BiVO4 (space group P4/nbm), +0.8% uniaxial strain along [100] | vdW-DF | calculated smallest direct gap: 1.469 eV
Pb2ScNbO6 (space group P4/mmm) | r²SCAN | calculated smallest direct gap: 1.746 eV [measured: Pb2ScNbO6 (alloy, Pm-3m): band gap = 3.2 eV (optical absorption edge)]
niobium pentoxide (Nb2O5) (space group P2/m) | HSE06@PBE | calculated smallest direct gap: 4.319 eV [measured: Nb2O5 (orthorhombic, Pbam): band gap = 3.5 eV]
O5SiW (space group Pm), biaxially strained by +1% in the (001) plane | GGA-PBEsol | calculated smallest direct gap: 2.514 eV
BAs (space group P63/mmc) | r²SCAN (remark: doubtful: the gap is so narrow that the bands may be crossed or inverted) | calculated smallest direct gap: 0.177 eV [measured: BAs (zinc blende, F-43m): smallest direct gap = 4.12 eV (300 K, spectroscopic ellipsometry)]
Br8CdLi3Na3 (space group C2/m), biaxially strained by +1.5% in the (100) plane | r2SCAN+D4 | calculated smallest direct gap: 3.992 eV
Sr2ZrTiO6 (space group P4/mmm), at 3 GPa | WC | calculated smallest direct gap: 2.381 eV
O2PbSn (space group Cm) | HSE06@PBE | calculated smallest direct gap: 2.453 eV
lutetium fluoride (LuF3) (space group P-3m1), shear strain of +3% between the [1-100] and [11-20] directions | PBE0@PBE | calculated smallest direct gap: 11.01 eV
hexagonal GST, at 1.5 GPa | GGA-PBE (remark: doubtful: the gap is so narrow that the bands may be crossed or inverted) | calculated smallest direct gap: 0.088 eV [measured: Ge2Sb2Te5 (hexagonal, P-3m1) at ambient pressure: optical gap = 0.5 eV]
HINaRb (space group P4mm) | HSE06@PBE | calculated smallest direct gap: 4.594 eV
Ge2N3Na (space group Cmc2_1), under uniaxial strain of -2.25% in the [010] direction | r2SCAN+D3(BJ)-ATM | calculated smallest direct gap: 3.370 eV